Calculated properties

## PbPO₃F in P3₁
HSE results
calculated smallest valence-to-conduction band separation at the same k-point: 5.89 eV

## Al₃CuPd₂ in P3̄m1
r²SCAN results
total magnetic moment per atom: 0.0 μB/atom

## Lu2O2Te in P-3m1
r²SCAN results
ρ: 9.49 g/cm³
energy of cohesion: 6.40 eV atom⁻¹

## AgInTe2 in I-42d
r2SCAN+rVV10 results
ΔEf: -0.3 eV atom⁻¹
observed: formation enthalpy -115 kJ/mol (at 298 K, by electromotive force measurements)

## Li₃Br₂Cl in P3̄m1
r²SCAN results
total magnetic moment per atom: 0.0 μB/atom

## Pd₃Rb₂Te₄ in Fddd
r²SCAN results
total magnetic moment per atom: 0.0 μB/atom

## Na32O15 in Im-3m
r²SCAN results
total magnetic moment per atom: 0.0 μB/atom

## NiTaAs₂ in Pnma
r²SCAN results
ΔEf: -0.3 eV atom⁻¹